Simulation summary

Within PET-OMAD-S (machine-learned potential), β-Si3N4 is found to have a volume of 10.5 Å³ per atom. When it is measured, the volume is 10.39 Å³/atom (200 K, diffraction).